Compound	Symmetry	Case	measured	Theory	Remark	Result
anatase titanium dioxide	-	-2% (001) biaxial strain	unstrained TiO2 (I41/amd): volume = 12.01 Å³/atom (diffraction)	Buckingham (force field)	-	average volume per atom 11 Å3/atom
Cs2F3IPd	Amm2	-	-	PET-MAD-S 1.6 (machine-learned potential)	-	average volume per atom 26 Å3/atom
Ba2MoNbO6	Fm-3m	under 10 GPa pressure	-	DFT (PBEsol)	not the ground state	average volume per atom 13 Å3/atom
Al2Ir2NiRh	P4mm	under 5 GPa pressure	-	DFT (PBEsol)	-	average volume per atom 13 Å3/atom
Pt3Rh	Pm-3m	-	-	r2SCAN-L	-	average volume per atom 15 Å3/atom
BiCrS4	-	two-dimensional crystal	-	DFT (PBEsol)	-	mean nearest-neighbour (NN) spacing 2.398 Å; thickness between the outermost atoms 2.945 Å; unit-cell parameter a 3.523 Å; length of lattice vector b 6.361 Å; mean distance d_avg of the 4 nearest atoms from the Bi site 2.665 Å
Hg2Mg3STe4	R3m	ε_[1-100] = +1%, uniaxial	-	PET-OMat-S (machine-learned potential)	-	average volume per atom 33 Å3/atom
Ca8CdGaZn6	Cmmm	-	-	r2SCAN meta-GGA	-	calculated band gap 0.0 eV